Crystal, Space group, Case, Theory, Remark, Result, experimental value
monoclinic Cs₂SiO₂S, "C2/m, #12", -, r²SCAN+rVV10, -, total magnetic moment per atom 0.00 μ_B/atom, -
monoclinic Na₂GeS₃, "P2₁/c, #14", -, r²SCAN+rVV10, -, shear modulus G 13 GPa; elastic modulus (E) 33 GPa, -
hexagonal ordered Hf₀.₂₅Ti₀.₇₅, "P6₃/mmc, #194", "double counting: fixed, bands: r2scan, kelvin: 600", r²SCAN+DMFT at 600 K with a fixed double counting, -, "spectral weight on magnetic ions normalised to the total at the poorer edge of the DMFT energy gap, assigned 0 if there is no gap or a broad band sets it 0.00 %", -
chalcopyrite MgSiP₂, -, -, LDA, -, theoretical direct gap E_g^dir 1.12 eV, "band gap = 2.34 eV (chalcopyrite, UV-vis-NIR transmittance)"
La3Al5O12, Ia-3d, -, HSE06, -, ΔH_f -3.31 eV atom⁻¹, -
monoclinic KYMnWO₆, "P2₁, #4", -, r2SCAN, -, maximum local magnetic moment 4.05 μB; magnetisation μ_0M 0.00 T; E(lowest non-FM order) − E(FM) -9 meV per magnetic atom, -
monoclinic AlNbO₄, "C2/m, #12", -, HSE06, -, theoretical energy gap 3.23 eV, -
tetragonal Sm₂Ru₅Ga₉, "I4/mmm, #139", -, r2SCAN, 4f moments left out, total magnetic moment per atom 0.00 μ_B/atom, -